Simulation summary

Mo1 S1 Te1 in P-3m1 was studied in PBE+D3(BJ), where its lattice constant a equals 3.315 angstrom, its unit cell dimension c equals 12.90 angstrom, its mass density equals 6.916 g/cm3 and its avg. NN distance rNN equals 2.513 angstrom.

SnSi7C8 in R3m was studied in GGA-PBEsol, where its lattice constant a equals 3.140 angstrom, its unit cell dimension c equals 61.85 angstrom, its mass density equals 3.880 g/cm3, its avg. NN distance rNN equals 1.894 angstrom, its smallest first-neighbour distance of carbon equals 1.841 angstrom and its first-shell C bond distance (max.) equals 2.042 angstrom.

Within GGA-PBE, Fe1 Mn1 Ni9 Pt1 in P4mm is found to have a lattice constant a of 3.593 angstrom, a unit cell dimension c of 10.77 angstrom, a mass density of 9.960 g/cm3, an avg. NN distance rNN of 2.512 angstrom, a smallest first-neighbour distance of manganese of 2.527 angstrom and a first-shell Mn bond distance (max.) of 2.540 angstrom.

A nanosheet of As2 Se3 was studied in GGA-PBEsol, where its lattice constant a equals 4.139 angstrom, its unit-cell parameter b equals 12.02 angstrom, its avg. NN distance rNN equals 2.401 angstrom, its out-of-plane distance between the outermost atoms equals 2.939 angstrom, its smallest first-neighbour distance of selenium equals 2.384 angstrom and its first-shell Se bond distance (max.) equals 2.467 angstrom.

Within DFT-LDA, O2 S1 Sn1 Ti1 in Pmm2 is found to have a lattice constant a of 3.764 angstrom, a unit-cell parameter b of 4.841 angstrom, a mass density of 5.195 g/cm3 and an avg. NN distance rNN of 2.088 angstrom.

Within PBE+U, Mn1 O8 Tl1 W2 in P2/c is found to have a lattice constant a of 10.37 angstrom, a unit-cell parameter b of 6.004 angstrom, a unit cell dimension c of 5.198 angstrom and an interaxial angle β in the conventional cell of 92.00 deg.

Cd1 Se1 Sn1 Te1 in R3m was studied in GGA-PBE, where its lattice constant a equals 4.328 angstrom, its unit cell dimension c equals 20.89 angstrom, its mass density equals 6.433 g/cm3 and its avg. NN distance rNN equals 2.987 angstrom.

Within GGA-PBE, Ag1 Al1 Cu2 in P2/m is found to have a lattice constant a of 4.581 angstrom, a unit-cell parameter b of 2.828 angstrom, a unit cell dimension c of 4.621 angstrom, a mass density of 7.620 g/cm3, an avg. NN distance rNN of 2.692 angstrom and an interaxial angle β in the conventional cell of 107.5 deg.

Within GGA-PBE, La3 Sn1 in Pm-3m is found to have a lattice constant a of 5.050 angstrom, a mass density of 6.905 g/cm3 and an avg. NN distance rNN of 3.571 angstrom. As measured, La3 Sn1 (Pm-3m) has a = 5.125 Å (diffraction).

Cd4 Fe6 Mo1 O16 in C2 was studied in PBE+U, where its lattice constant a equals 13.63 angstrom, its unit-cell parameter b equals 9.800 angstrom, its unit cell dimension c equals 9.632 angstrom and its interaxial angle β in the conventional cell equals 134.8 deg.

Ba2 In1 Te5 Y1 in Cmc21 was studied in GGA-PBE, where its lattice constant a equals 4.581 angstrom, its unit-cell parameter b equals 20.57 angstrom, its unit cell dimension c equals 14.27 angstrom, its mass density equals 5.516 g/cm3 and its avg. NN distance rNN equals 3.042 angstrom. Experiment gives it a = 4.514, b = 20.087, c = 14.093 Å (153 K, diffraction, on the paper's own axes).

La2 Sc2 Si3 in P-6m2 (at 1.5 GPa) was studied in r²SCAN, where its lattice constant a equals 4.488 angstrom, its unit cell dimension c equals 11.42 angstrom, its mass density equals 3.768 g/cm3, its avg. NN distance rNN equals 2.687 angstrom and its first-shell ⟨d⟩ at the Sc site equals 2.766 angstrom.